Experiment gives Cr2N (P-31m) a = 4.76, c = 4.438 Å (hexagonal). Within r²SCANh, trigonal Cr2N in P-31m is found to have an a-axis length of 4.964 Å and a lattice parameter c of 4.593 Å.
When BaPd(IO3)4 (P1) is measured, the volume is 16.60 Å³/atom (293 K, diffraction). Within MS2, BaPd(IO3)4 in P1 is found to have an atomic volume of 16.7 Å^3/atom.
rock-salt TiN was studied in optB88-vdW (remark: the same as its TO mode, since it is a metal in this method), where its νLO(Γ) equals 515 1/cm.
As measured, Mg2Sn (Fm-3m) has a bulk modulus of 41.3 GPa (single crystal, from measured single-crystal elastic constants). Within optB86b-vdW, antifluorite Mg2Sn in Fm-3m is found to have a bulk modulus K of 43 GPa.
Experimentally, CsIO3 (R3m) has a band gap of 4.2 eV (powder). rhombohedral CsIO3 in R3m was studied in r²SCANh, where its theoretical band gap equals 4.28 eV.
Experiment gives SrMoO4 (I41/a) a refractive index of 1.91 (at 589 nm). scheelite-type SrMoO4 was studied in revPBE (remark: of the electrons alone, at long wavelengths), where its n equals 1.85 and its n_max − n_min equals 0.00340.
Measurements on MgCu2 (Fd-3m) find a formation enthalpy of -33.55 kJ/mol (calorimetry). cubic MgCu2 in Fd-3m was studied in DFT-LDA, where its E_f equals -0.14 eV per atom.
Within HSE06 hybrid DFT, rhombohedral CsYTe3O8 in R-3 (r²SCAN-relaxed geometry) is found to have a theoretical band gap of 4.67 eV.